{"compound": "lead zirconate (PbZrO3)", "space_group": "R-3", "method": "HSE06+D3", "HSE06 maximum zone-center phonon frequency without the non-analytical term correction [cm⁻¹]": 667, "fraction of the total IR intensity in the strongest line (HSE06) [%]": 40, "integrated molar absorption coefficient of the strongest IR line at the HSE06 level [km/mol per formula unit]": 2434, "volume-normalised total infrared band strength at the HSE06 level [km/mol per Å³]": 75.27, "strongest IR-active phonon frequency from the HSE06 hybrid functional [cm⁻¹]": 381}
{"compound": "CoNbO4", "space_group": "C2/m", "method": "hybrid DFT (HSE06)", "HSE06 maximum zone-center phonon frequency without the non-analytical term correction [cm⁻¹]": 958, "integrated molar absorption coefficient of the strongest IR line at the HSE06 level [km/mol per formula unit]": 1968, "volume-normalised total infrared band strength at the HSE06 level [km/mol per Å³]": 99.28, "fraction of the total IR intensity in the strongest line (HSE06) [%]": 28, "strongest IR-active phonon frequency from the HSE06 hybrid functional [cm⁻¹]": 510}
{"compound": "CrYO4F", "space_group": "C2/m", "method": "hybrid DFT (HSE06)", "HSE06 maximum zone-center phonon frequency without the non-analytical term correction [cm⁻¹]": 1036, "integrated molar absorption coefficient of the strongest IR line at the HSE06 level [km/mol per formula unit]": 1407, "volume-normalised total infrared band strength at the HSE06 level [km/mol per Å³]": 50.45, "fraction of the total IR intensity in the strongest line (HSE06) [%]": 27, "strongest IR-active phonon frequency from the HSE06 hybrid functional [cm⁻¹]": 840}
{"compound": "zinc orthovanadate (Zn3V2O8)", "space_group": "Cmce", "method": "hybrid DFT (HSE06)", "HSE06 maximum zone-center phonon frequency without the non-analytical term correction [cm⁻¹]": 932, "HSE06 Raman efficiency of the most intense line above 50 cm⁻¹ [10⁻⁹ per cm and steradian]": 378.0, "total Raman dS/dΩ (HSE06, non-LO modes with ω > 50 cm⁻¹) [10⁻⁹ per cm and steradian]": 903.2, "HSE06 area fraction of the strongest peak in the Raman spectrum [%]": 42, "position of the strongest Raman peak (HSE06) [cm⁻¹]": 898}
{"compound": "NaDyCu6O8", "space_group": "Pm-3", "method": "hybrid DFT (HSE06)", "HSE06 maximum zone-center phonon frequency without the non-analytical term correction [cm⁻¹]": 603, "integrated molar absorption coefficient of the strongest IR line at the HSE06 level [km/mol per formula unit]": 3779, "volume-normalised total infrared band strength at the HSE06 level [km/mol per Å³]": 44.65, "fraction of the total IR intensity in the strongest line (HSE06) [%]": 50}
{"compound": "MgLiH3", "space_group": "R3c", "method": "hybrid DFT (HSE06)", "HSE06 maximum zone-center phonon frequency without the non-analytical term correction [cm⁻¹]": 1423, "integrated molar absorption coefficient of the strongest IR line at the HSE06 level [km/mol per formula unit]": 2135, "volume-normalised total infrared band strength at the HSE06 level [km/mol per Å³]": 187.83, "fraction of the total IR intensity in the strongest line (HSE06) [%]": 24}
{"compound": "SrPa2O6", "space_group": "P-3m1", "method": "hybrid DFT (HSE06)", "HSE06 maximum zone-center phonon frequency without the non-analytical term correction [cm⁻¹]": 749, "integrated molar absorption coefficient of the strongest IR line at the HSE06 level [km/mol per formula unit]": 5390, "volume-normalised total infrared band strength at the HSE06 level [km/mol per Å³]": 74.75, "fraction of the total IR intensity in the strongest line (HSE06) [%]": 58, "strongest IR-active phonon frequency from the HSE06 hybrid functional [cm⁻¹]": 272}
{"compound": "InSb3S6", "space_group": "R3m", "method": "HSE06+D3", "HSE06 maximum zone-center phonon frequency without the non-analytical term correction [cm⁻¹]": 309, "fraction of the total IR intensity in the strongest line (HSE06) [%]": 80, "integrated molar absorption coefficient of the strongest IR line at the HSE06 level [km/mol per formula unit]": 8551, "volume-normalised total infrared band strength at the HSE06 level [km/mol per Å³]": 47.25, "strongest IR-active phonon frequency from the HSE06 hybrid functional [cm⁻¹]": 92}
{"compound": "PdNa2S2", "space_group": "Cmc21", "method": "HSE06+D3", "HSE06 maximum zone-center phonon frequency without the non-analytical term correction [cm⁻¹]": 360, "HSE06 Raman efficiency of the most intense line above 50 cm⁻¹ [10⁻⁹ per cm and steradian]": 197.9, "HSE06 area fraction of the strongest peak in the Raman spectrum [%]": 12, "total Raman dS/dΩ (HSE06, non-LO modes with ω > 50 cm⁻¹) [10⁻⁹ per cm and steradian]": 1615.9}
{"compound": "cinnabar-type mercury selenide", "method": "HSE06+D3", "HSE06 maximum zone-center phonon frequency without the non-analytical term correction [cm⁻¹]": 226, "HSE06 Raman efficiency of the most intense line above 50 cm⁻¹ [10⁻⁹ per cm and steradian]": 18349.5, "HSE06 area fraction of the strongest peak in the Raman spectrum [%]": 71, "total Raman dS/dΩ (HSE06, non-LO modes with ω > 50 cm⁻¹) [10⁻⁹ per cm and steradian]": 25794.4, "position of the strongest Raman peak (HSE06) [cm⁻¹]": 150, "experiment": "HgSe (F-43m): highest zone-centre phonon = 132 cm⁻¹ (far-infrared reflectivity)"}
{"compound": "TiCa6O8", "space_group": "Fm-3m", "method": "hybrid DFT (HSE06)", "HSE06 maximum zone-center phonon frequency without the non-analytical term correction [cm⁻¹]": 601, "integrated molar absorption coefficient of the strongest IR line at the HSE06 level [km/mol per formula unit]": 4368, "volume-normalised total infrared band strength at the HSE06 level [km/mol per Å³]": 56.21, "fraction of the total IR intensity in the strongest line (HSE06) [%]": 37, "strongest IR-active phonon frequency from the HSE06 hybrid functional [cm⁻¹]": 251}
{"compound": "Ag2KSbS4", "space_group": "I-42m", "method": "hybrid DFT (HSE06)", "remark": "relaxed again to a c axis 8% longer than its try's", "HSE06 maximum zone-center phonon frequency without the non-analytical term correction [cm⁻¹]": 383, "integrated molar absorption coefficient of the strongest IR line at the HSE06 level [km/mol per formula unit]": 448, "volume-normalised total infrared band strength at the HSE06 level [km/mol per Å³]": 7.45, "fraction of the total IR intensity in the strongest line (HSE06) [%]": 29}
{"compound": "PdCs3F5", "space_group": "P4/mbm", "method": "hybrid DFT (HSE06)", "HSE06 maximum zone-center phonon frequency without the non-analytical term correction [cm⁻¹]": 522}
{"compound": "Cu2AlBSe4", "space_group": "I-4", "method": "hybrid DFT (HSE06)", "HSE06 maximum zone-center phonon frequency without the non-analytical term correction [cm⁻¹]": 568, "integrated molar absorption coefficient of the strongest IR line at the HSE06 level [km/mol per formula unit]": 658, "volume-normalised total infrared band strength at the HSE06 level [km/mol per Å³]": 12.45, "fraction of the total IR intensity in the strongest line (HSE06) [%]": 34, "strongest IR-active phonon frequency from the HSE06 hybrid functional [cm⁻¹]": 568}
{"compound": "Ba2GdCu3O6", "space_group": "P4/mmm", "method": "hybrid DFT (HSE06)", "HSE06 maximum zone-center phonon frequency without the non-analytical term correction [cm⁻¹]": 636, "integrated molar absorption coefficient of the strongest IR line at the HSE06 level [km/mol per formula unit]": 1842, "volume-normalised total infrared band strength at the HSE06 level [km/mol per Å³]": 39.01, "fraction of the total IR intensity in the strongest line (HSE06) [%]": 26}
{"compound": "barium hydroxide iodide (Ba(OH)I)", "space_group": "P63mc", "method": "HSE06+D3", "HSE06 maximum zone-center phonon frequency without the non-analytical term correction [cm⁻¹]": 3775, "fraction of the total IR intensity in the strongest line (HSE06) [%]": 40, "integrated molar absorption coefficient of the strongest IR line at the HSE06 level [km/mol per formula unit]": 446, "volume-normalised total infrared band strength at the HSE06 level [km/mol per Å³]": 11.19}
{"compound": "Al2SeS2", "space_group": "I41md", "method": "hybrid DFT (HSE06)", "HSE06 maximum zone-center phonon frequency without the non-analytical term correction [cm⁻¹]": 508, "HSE06 Raman efficiency of the most intense line between 150 and 450 cm⁻¹ [10⁻⁹ per cm and steradian]": 531.3, "total Raman scattering efficiency in the 150–450 cm⁻¹ range (HSE06, LO modes excluded) [10⁻⁹ per cm and steradian]": 860.2, "integrated intensity of the strongest Raman peak between 150 and 450 cm⁻¹ relative to the whole spectrum (HSE06) [%]": 53, "Raman shift of the strongest line from 150 to 450 cm⁻¹ calculated with HSE06 [cm⁻¹]": 285}
{"compound": "SnHgNa2S4", "space_group": "I-4", "method": "hybrid DFT (HSE06)", "HSE06 maximum zone-center phonon frequency without the non-analytical term correction [cm⁻¹]": 349, "HSE06 Raman efficiency of the most intense line above 50 cm⁻¹ [10⁻⁹ per cm and steradian]": 315.2, "total Raman dS/dΩ (HSE06, non-LO modes with ω > 50 cm⁻¹) [10⁻⁹ per cm and steradian]": 1169.1, "HSE06 area fraction of the strongest peak in the Raman spectrum [%]": 27, "position of the strongest Raman peak (HSE06) [cm⁻¹]": 349}
{"compound": "ScAgS2", "space_group": "P-3m1", "method": "hybrid DFT (HSE06)", "HSE06 maximum zone-center phonon frequency without the non-analytical term correction [cm⁻¹]": 330, "HSE06 Raman efficiency of the most intense line above 50 cm⁻¹ [10⁻⁹ per cm and steradian]": 1184.7, "total Raman dS/dΩ (HSE06, non-LO modes with ω > 50 cm⁻¹) [10⁻⁹ per cm and steradian]": 2065.1, "HSE06 area fraction of the strongest peak in the Raman spectrum [%]": 57}
{"compound": "TiCu4S4", "space_group": "I-42m", "method": "hybrid DFT (HSE06)", "HSE06 maximum zone-center phonon frequency without the non-analytical term correction [cm⁻¹]": 439, "HSE06 Raman efficiency of the most intense line between 150 and 450 cm⁻¹ [10⁻⁹ per cm and steradian]": 3149.0, "total Raman scattering efficiency in the 150–450 cm⁻¹ range (HSE06, LO modes excluded) [10⁻⁹ per cm and steradian]": 5867.0, "integrated intensity of the strongest Raman peak between 150 and 450 cm⁻¹ relative to the whole spectrum (HSE06) [%]": 38, "Raman shift of the strongest line from 150 to 450 cm⁻¹ calculated with HSE06 [cm⁻¹]": 407}
{"compound": "InGa2N3", "space_group": "Cmc21", "method": "hybrid DFT (HSE06)", "HSE06 maximum zone-center phonon frequency without the non-analytical term correction [cm⁻¹]": 680, "integrated molar absorption coefficient of the strongest IR line at the HSE06 level [km/mol per formula unit]": 1709, "volume-normalised total infrared band strength at the HSE06 level [km/mol per Å³]": 75.19, "fraction of the total IR intensity in the strongest line (HSE06) [%]": 30}
{"compound": "Ga3In2As3S3", "space_group": "Pmm2", "method": "hybrid DFT (HSE06)", "HSE06 maximum zone-center phonon frequency without the non-analytical term correction [cm⁻¹]": 380, "integrated molar absorption coefficient of the strongest IR line at the HSE06 level [km/mol per formula unit]": 907, "volume-normalised total infrared band strength at the HSE06 level [km/mol per Å³]": 11.31, "fraction of the total IR intensity in the strongest line (HSE06) [%]": 29, "strongest IR-active phonon frequency from the HSE06 hybrid functional [cm⁻¹]": 268}
{"compound": "LiCo(PO4)(OH)", "space_group": "P-1", "method": "hybrid DFT (HSE06)", "HSE06 maximum zone-center phonon frequency without the non-analytical term correction [cm⁻¹]": 3586, "integrated molar absorption coefficient of the strongest IR line at the HSE06 level [km/mol per formula unit]": 1393, "volume-normalised total infrared band strength at the HSE06 level [km/mol per Å³]": 90.30, "fraction of the total IR intensity in the strongest line (HSE06) [%]": 19, "strongest IR-active phonon frequency from the HSE06 hybrid functional [cm⁻¹]": 1021}
{"compound": "ScAgTe2", "space_group": "P-421m", "method": "hybrid DFT (HSE06)", "HSE06 maximum zone-center phonon frequency without the non-analytical term correction [cm⁻¹]": 204, "HSE06 Raman efficiency of the most intense line above 50 cm⁻¹ [10⁻⁹ per cm and steradian]": 5060.4, "total Raman dS/dΩ (HSE06, non-LO modes with ω > 50 cm⁻¹) [10⁻⁹ per cm and steradian]": 7573.0, "HSE06 area fraction of the strongest peak in the Raman spectrum [%]": 67, "position of the strongest Raman peak (HSE06) [cm⁻¹]": 172}